DFT results

compound  symmetry  system  method  remark  result  experiment
ordered Ti3Sn0.5Ge0.5N  C2/m  superlattice period 2 + 2  DFT-HSE06  -  formation energy -1.13 eV per atom  -
tantalum phosphide  I41md  -  DFT-r2SCAN  -  lattice constant a 3.323 Å; lattice constant c 11.42 Å; density 11.16 g/cm³; mean distance to the nearest neighbour 2.526 Å; mean distance from P to its 6 nearest neighbours 2.532 Å  a = 3.32, c = 11.34 Å (body-centred tetragonal, non-centrosymmetric, single crystal, 300 K, x-ray diffraction), density 10.9 g/cm³ (NbAs type)
SiP  -  sheet  DFT (LDA)  -  electron affinity 4.71 eV  -
Ta3Rh  Pm-3n  -  DFT-r2SCAN  -  density of states within about 0.4 eV of the Fermi level 0.592 states/eV per atom  -
GaPO4  I-4  -  MS0  doubtful: it includes the strain energy of another functional's geometry  formation energy -2.29 eV per atom  GaPO4 (trigonal, P3121): formation enthalpy -1413 kJ/mol
TaNi3AlGa  Pmmm  superlattice period 1 + 1  vdW-DF  -  density of states within about 0.4 eV of the Fermi level 0.659 states/eV per atom  -
Ta5Cu  P4/mmm  -  vdW-DF2  doubtful: it includes the strain energy of another functional's geometry  formation energy 0.12 eV per atom  -
B4 magnesium oxide  -  -  DFT-PBEsol  -  shear modulus (Hill average) 41.29 GPa; Young's modulus (Hill average) 110.3 GPa; elastic constant C11 190.9 GPa; elastic constant C12 101.9 GPa; elastic constant C13 97.00 GPa; elastic constant C33 106.0 GPa  MgO (cubic, Fm-3m): Young's modulus 320 GPa; MgO (rock salt, Fm-3m): shear modulus 130.3 GPa (single crystal, 300 K, Brillouin light scattering with XRD)
CsGdSe2  R-3m  -  DFT-r2SCAN  doubtful: it includes the strain energy of another functional's geometry  formation energy -1.98 eV per atom  -
VZnGa2  I-4m2  -  PET-OMAD-S (machine-learned potential)  -  formation energy -0.16 eV per atom  -
matlockite-type BaFI  P4/nmm  -  WC  -  calculated band gap 3.94 eV  -
sodium niobate  P4mm  -  DFT-r2SCAN  -  volume 12.4 Å³ per atom  NaNbO3 (Pbcm): volume 11.88 Å³/atom (diffraction)